{"compound": "Hf3ZrN3", "space_group": "R3m", "method": "GGA-PBEsol", "remark": "without LO-TO splitting", "highest Γ-point phonon frequency [cm^-1]": 571}
{"compound": "(11-20) CdIn4Sb4S surface", "space_group": "R3m", "system": "6.8 Å thick", "method": "HSEsol", "calculated Eg^dir [eV]": 1.095}
{"compound": "IrNi3Se8", "space_group": "P-3m1", "system": "sheet, 2 layers", "method": "r2SCAN+D3(BJ)", "work function φ [eV]": 5.43}
{"compound": "kesterite-type Cu2ZnGeS4", "system": "hafnium-for-copper substitution (site 1 of 2), sublattice concentration 1/10", "method": "GGA-PBEsol", "ΔE_sub [eV]": 0.39}
{"compound": "V3MnGa2C2", "space_group": "P3m1", "method": "PBEsol+DMFT", "long-time d-shell moment in the paramagnet (maximum over sites) [μ_B]": 1.069, "maximum short-time (τ = 0) d-shell moment [μ_B]": 2.158}
{"compound": "In2GaPSb2", "space_group": "I-4m2", "system": "(100) surface, 8.7 Å film", "method": "r2SCAN meta-GGA", "conduction band minimum below the vacuum level [eV]": 3.95}
{"compound": "Sr2UCu2S5", "space_group": "C2/m", "system": "(010) surface, 3.9 Å film", "method": "GGA-PBEsol", "largest atomic spin magnetic moment [μ_B]": 1.750}
{"compound": "Ba2Zn2SiSn", "space_group": "P-6m2", "method": "GGA-PBEsol", "calculated energy gap [eV]": 0.00}
{"compound": "(11-20) In3Ga2P2Sb3 surface", "space_group": "R3m", "system": "4.3 Å thick", "method": "r2SCAN+D4", "conduction band minimum below the vacuum level [eV]": 3.67}
{"compound": "(0 1 0) WRuCu2Al6 surface", "space_group": "Amm2", "system": "6.4 Å thick", "method": "r2SCAN+SOC", "work function φ [eV]": 4.57}
{"compound": "B1 HfN", "system": "cadmium-for-hafnium substitution, with 3.7% cadmium", "method": "rev-vdW-DF2", "density of states N(E) averaged over approximately EF ± 0.4 eV [states/eV per atom]": 0.266}
{"compound": "MgSnN2", "space_group": "Pna21", "system": "(100) surface, 5.9 Å film", "experimental value": "bulk MgSnN2 (alloy, Fm-3m): band gap 2.3 eV", "method": "r2SCAN meta-GGA", "calculated energy gap [eV]": 0.71}